Calculated properties

At the PET-MAD-S 1.6 (machine-learned potential) level, Au10ZnAgSb2 (space group I4/mmm) shows an enthalpy of formation of 0.00 eV per atom.

At the LDA level, a (010)-oriented surface of Ag2HgGeSe3Te (space group Cm) (8.4 Å film) shows an electron affinity (EA) of 4.64 eV.

At the vdW-DF3-opt2 level, a (010)-oriented surface of Ti2NbSn (space group Cmcm) (9.6 Å film) (remark: doubtful: it includes the strain energy of another functional's geometry) shows an E_surf of 1.84 J m-2.

According to r2SCAN, CeTeCl (space group P4/nmm) has a volume per atom of 28.0 Å³ per atom.

At the vdW-DF2 level, SrZn2P2 (space group I4/mmm) shows a theoretical max. energy gap near EF of 0.341 eV and a theoretical gap between the highest occupied and lowest unoccupied levels of 0.341 eV. When SrZn2P2 (P-3m1) is measured, the band gap is 1.7 eV (powder, diffuse reflectance).

At the r2SCAN level, a (100)-oriented surface of Rb2RuCl5Br (space group I4mm) (10.6 Å film) shows an electron affinity (EA) of 5.85 eV.

At the r²SCAN+rVV10 level, zinc-blende BeS (space group F-43m) shows a theoretical max. energy gap near EF of 3.520 eV and a theoretical gap between the highest occupied and lowest unoccupied levels of 3.520 eV. Measurements on it find a band gap of 5.5 eV.

At the PET-OMAD-S (machine-learned potential) level, Sc incorporated on the Ca sublattice (site 1 of 2) in Ca2ZnTeO6 (space group R3) (1 in 6) shows a substitutional energy of -1.18 eV.

According to HSE06, a (10-10)-oriented surface of IrGa2 (space group P-62m) (6.1 Å film) has a theoretical band gap of 0.00 eV.

At the PBEsol level, a neutral Sb-on-Al antisite defect (next to 3 As and 1 Sb) in Ga5Al2As4Sb3 (space group P1) (42-atom cell) (remark: doubtful) shows a net spin magnetic moment per cell of 0.346 μB and a maximum local spin moment of 0.046 μB.

According to r²SCAN+SOC, a neutral vacancy on the Lu sublattice in LuAg4 (space group C2/m) (30-atom cell) has a density of states N(E) averaged over approximately EF ± 0.4 eV of 0.336 states/eV per atom.

According to DD-PBE0, Cd4ZnS5 (space group I-4) has a theoretical max. energy gap near EF of 2.269 eV and a theoretical gap between the highest occupied and lowest unoccupied levels of 2.269 eV.

At the HISS level, a (010)-oriented surface of Sn3GeSi2 (space group Cm) (6.4 Å film, hydrogen-capped) (remark: doubtful: this k-mesh is coarse for a metal) shows an ionization energy of 5.21 eV.

According to r2SCAN, Mn2AlSi (space group I4/mmm) has a density of states N(E) averaged over approximately EF ± 0.2 eV of 0.420 states/eV per atom, a ⟨vF⟩ of 4.875 10⁵ m/s, a spin polarization ratio near the Fermi energy of -33.12 % and a maximum local spin moment of 2.533 μB.

According to r²SCAN+rVV10, Rb3CrH6 (space group Fm-3m) has a theoretical max. energy gap near EF of 2.879 eV and a theoretical gap between the highest occupied and lowest unoccupied levels of 2.879 eV.

At the WC level, a neutral vacancy on the O sublattice (4-fold site) in K2Pb2Ge2O7 (space group P-3) (26-atom cell, from the pure elements) (remark: doubtful: it includes the strain energy of another functional's geometry) shows a defect formation energy of 3.21 eV.